At the PBE level, a two-dimensional structure of SnTaSe$_4$ shows a work function Φ of 5.30 eV.
At the PBEsol+D3(BJ) level, bismuth(III) sulfide (R$\bar{3}$m) (-2% uniaxial strain along [11-20]) shows a volume of 24.1 Å³ per atom. As measured, unstrained Bi2S3 (Pnma) has a volume of 25.36 Å³/atom (diffraction).
According to rigid-ion Morse (force field), TiSnBa$_2$O$_6$ (P4/mmm) (+3% biaxial strain in the (001) plane) (remark: without LO-TO splitting) has an ω$_{max}$(Γ) of 741 cm-1.
According to HSE06, ordered PbTe$_{0.5}$Se$_{0.5}$ (Pmc2$_1$) (on the lattice of Sn2TeSe) (remark: doubtful: the step to a band edge, which was taken from another method's bands, may not hold here) has a calculated electronic band gap of 0.35 eV. In the lab, unstrained PbTe0.5Se0.5 (alloy, Fm-3m) shows a band gap of 0.3 eV (300 K, optical gap).
According to rSCAN, AuBS$_2$ (Pmc2$_1$) has a DOS within ~0.4 eV of E$_F$ of 0.152 states/eV per atom.
At the PBEsol level, L12 Ni$_3$Cu (at 8 GPa) shows a volume of 10.2 Å³ per atom.
According to LDA (VWN), δ′-NbN (P63/mmc) (remark: doubtful: it includes the strain energy of another functional's geometry) has an energy difference ΔE with respect to the wurtzite phase of -467.8 meV/atom.
At the PBEsol level, Ti$_2$TaBa$_3$O$_9$ (Cmmm) shows a minimum optical phonon frequency ω$_{min}$ at the Γ point (imaginary modes negative) of 90.45 cm-1.
At the PET-MAD-S 1.6 (machine-learned potential) level, zinc indium selenide (Aem2) (+1.2% biaxial strain in the (001) plane) shows a total energy per atom referenced to zero strain of 1.180 meV/atom and an average of the two in-plane principal stresses (tension taken as positive) of 0.570 GPa.
At the HSE06 level, Cd2Zn2SeSTe2 (P3m1) (on the lattice of Hg2Zn2SeSTe2) shows a calculated electronic band gap of 1.61 eV.
According to PBEsol, In2Ge2O7 (Fd-3m) (at 4 GPa) has an electron band mass of 0.20 m0.
At the GFN1-xTB (tight binding) level, a sheet of ZrS2 (+4.8% uniaxial strain in its plane, at right angles to a shortest lattice vector, other dimensions held) shows a calculated smallest direct gap of 1.059 eV.
At the r²SCAN+rVV10 level, ordered Si$_{1.5}$Ge$_{0.5}$C (Pm) shows a DOS within ~0.4 eV of E$_F$ of 0.113 states/eV per atom.
At the PBE level, double perovskite MoCaBa$_2$O$_6$ (-3% biaxial strain in the (001) plane) (remark: without LO-TO splitting) shows an ω$_{max}$(Γ) of 828 cm-1. In experiments on unstrained MoCaBa2O6 (Fm-3m), the highest zone-centre phonon is 802 cm⁻¹ (powder, Raman).
According to LDA, ordered CuS$_{0.6}$Se$_{0.4}$ (R3m) has a DOS within ~0.2 eV of E$_F$ of 0.767 states/eV per atom.
According to r²SCAN, a two-dimensional structure of SnHfSe$_4$ (remark: without LO-TO splitting) has an ω$_{max}$(Γ) of 243 cm-1.
At the r²SCAN+rVV10 level, Co2PdPtNi2 (P3m1) (-0.8% uniaxial strain along [0001]) shows a DOS within ~0.2 eV of E$_F$ of 1.015 states/eV per atom, a spin polarization near the Fermi level of -71.54 % and a largest single-site spin moment (m$_{max}$) of 2.091 Bohr magnetons.
According to GFN1-xTB (tight binding), AlB$_3$N$_4$ (Imm2) (remark: doubtful: it relaxed to a cell whose proportions differ from the given one's by over 8%) has a volume of 11.6 Å³ per atom.
At the PBE0 level, Al$_3$P$_2$As (P3m1) (+2.25% shear strain between [1-100] and [11-20]) shows a calculated electronic band gap of 2.63 eV.
According to r²SCAN, fluorite-type LuH2 (Fm-3m) has a DOS within ~0.2 eV of E$_F$ of 0.180 states/eV per atom and an average v$_F$ of 7.737 10⁵ m/s.
At the revTPSS level, hexagonal close-packed ruthenium (at 4 GPa) shows a volume of 13.3 Å³ per atom. When Ru (P63/mmc) at ambient pressure is measured, the volume is 13.57 Å³/atom (diffraction).
According to PBEsol, WVN$_2$ (Pmm2) (at 10 GPa) has a DOS within ~0.2 eV of E$_F$ of 0.454 states/eV per atom and an average v$_F$ of 4.171 10⁵ m/s.
At the PET-OMAD-S (machine-learned potential) level, ReW$_2$O$_9$ (Cmmm) (-0.75% uniaxial strain along [100]) shows a volume of 13.6 Å³ per atom.
At the PBE level, wurtzite mercury telluride shows a volume of 37.3 Å³ per atom. Experimentally, HgTe (F-43m) has a volume of 34.01 Å³/atom (diffraction).
According to PBE+rVV10L, perovskite cadmium metastannate has a calculated electronic band gap of 0.96 eV. As measured, it has a band gap of 3.0 eV (powder).
At the PBE level, MgSnCd$_2$O$_4$ (P4mm) shows an E$_f$ of -1.26 eV atom⁻¹.
According to SevenNet-l3i5+D3(BJ) (machine-learned potential), ordered In$_{0.75}$Ga$_{0.125}$Al$_{0.125}$N (Pm) has a minimum optical phonon frequency ω$_{min}$ at the Γ point (imaginary modes negative) of 65.01 cm-1.
At the r²SCANh+D4 level, ordered Mg$_{0.625}$Zn$_{0.375}$O (R3m) shows a calculated smallest direct gap of 4.034 eV.
According to PBE, wurtzite ZnS (P63mc) (-3.6% biaxial strain in the (11-20) plane) has a volume of 19.4 Å³ per atom. In the lab, unstrained ZnS (P63mc) shows a volume of 19.81 Å³/atom (diffraction).
According to PBEsol, a sheet of SnGeTe2 (+2% biaxial strain in its plane) (remark: doubtful) has an electron affinity (EA) of 3.37 eV.
At the GW (G0W0@PBEsol) level, boron nitride (P6$_3$/mmc) (+3.6% biaxial strain in the (0001) plane, other dimensions held) shows a calculated electronic band gap of 4.80 eV. When unstrained BN (h-BN, P63/mmc) is measured, the band gap is 5.97 eV (approximate).
According to PBE, CsO3Cl (Pmn21) (+4.5% biaxial strain in the (100) plane) has a volume of 22.5 Å³ per atom. Measurements on unstrained CsO3Cl (R3m) find a volume of 19.67 Å³/atom (298 K, diffraction).